Within r2SCAN+rVV10, monoclinic O5 S1 Ti1 in C2/c, no. 15 is found to have an atomic volume of 11.8 Å3/atom. When O5 S1 Ti1 (Pnma) is measured, the volume is 12.95 Å³/atom (298 K, diffraction).

trigonal Mg1 Y2 Zn3 in P3̄m1, no. 164 was studied in phonons alone in r2SCAN, at 300 K, where its r2SCAN electron mean free path at 300 K, including any spin-orbit correction equals 3.4 nm and its intrinsic (phonon-limited) resistivity ρ at 300 K equals 66.94 μΩ-cm.

Within r2SCAN's bands fitted to HSE06's (with spin-orbit coupling), monoclinic La2 N2 S1 in C2/c, no. 15 is found to have a HSE06 band gap of the underlying bands, including spin–orbit coupling of 1.25 eV.

orthorhombic Co5 Ge3 La1 in Cmcm, no. 63 was studied in r2SCAN meta-GGA, where its chroma C* equals 5, its perceptual lightness L* equals 77, its a* equals 0.00, its b* component in CIE L*a*b* color space equals 5, its plasma energy (minimum over polarisation directions) equals 1.21 eV and its ratio of the two largest principal plasma energies (smaller/larger) equals 0.93.

tetragonal Bi2 Cd1 Sr1 (118) in I4/mmm, no. 139 was studied in r2SCAN+rVV10, where its surface energy σ equals 0.65 J m⁻².

Within DFT (PBEsol), the (110) surface of Zr3HgO in Pm-3m is found to have a surface energy σ of 1.82 J m⁻².

Within Boltzmann equation in r2SCAN+U+rVV10, monoclinic Hg2 O4 W1 in C2/c, no. 15 is found to have a coherence fraction κC/κL at 300 K (r2SCAN+U, BTE) of 7.67 %, a minimum over directions of the lattice thermal conductivity κl at 300 K from Boltzmann transport using r2SCAN with a Hubbard U correction of 0.99 W/mK, a lattice thermal conductivity anisotropy κ_max/κ_min at 300 K (r2SCAN+U, BTE) of 4.01, a mean relative phonon linewidth at 300 K (BTE, r2SCAN+U) of 2.70 % and a Tr(κph)/3 at 300 K from the phonon Boltzmann equation at the r2SCAN+U level of 2.23 W/mK.

Within HSE06 hybrid DFT, CaGa2N2 in R-3m is found to have a calculated VBM–CBM gap of 2.35 eV.

Within r2SCANh, SrNb2O6 in P21/c is found to have an electronic dielectric constant of 4.46, a frequency of the lowest-lying optic mode at the zone centre of 83 cm^-1 and a maximum zone-center phonon frequency with LO-TO splitting of 908 cm^-1.

Mg3ZnS4 in P-43m was studied in r2SCAN+rVV10, where its phononic thermal conductivity κph parallel to the crystallographic a axis at 300 K from the BTE at the r2SCAN level equals 17.44 W/mK, its lattice thermal conductivity along the b axis at 300 K (BTE, r2SCAN) equals 17.44 W/mK, its lattice thermal conductivity along [001] at 300 K obtained by solving the BTE with r2SCAN force constants equals 17.44 W/mK, its phonon mean free path at which the normalized cumulative κL reaches 0.5 (BTE with r2SCAN, T = 300 K) equals 71.3 nm, its average lattice thermal conductivity κL at 300 K without isotope scattering (Boltzmann transport equation, r2SCAN) equals 18.28 W/mK and its four-phonon (4ph) share of scattering among the phonons responsible for heat transport at 300 K from the Peierls–Boltzmann equation in r2SCAN equals 9.1 %.

cubic Al2 B6 Fe21 in Fm3̄m, no. 225 was studied in r2SCAN meta-GGA, where its atomic volume equals 10.5 Å3/atom.

Within r2SCAN, with independent particles, Ag2HgSnTe4 in I-42m is found to have an optical constant k of the film at 365 nm of 1.64 and a film RI at 365 nm of 3.01.

Within r2SCAN, for the best-conducting or the mean polarisation, orthorhombic Ge1 La4 Te3 in Cmmm, no. 65 is found to have a first plasmon energy Ep (best-conducting or mean polarisation) of 1.15 eV.

Within r2SCAN meta-GGA, the (110) surface of TiNb4Mo3 in P4/mmm is found to have a work function φ of 4.55 eV.

Within r2SCAN meta-GGA, tetragonal Hf3 P1 in P4₂/n, no. 86 is found to have a net magnetization of 0.00 Bohr magnetons per atom.

monoclinic Ge2 S1 Te1 in P2₁/m, no. 11 was studied in r2SCAN meta-GGA, where its G-modulus equals 17 GPa and its elastic modulus equals 40 GPa.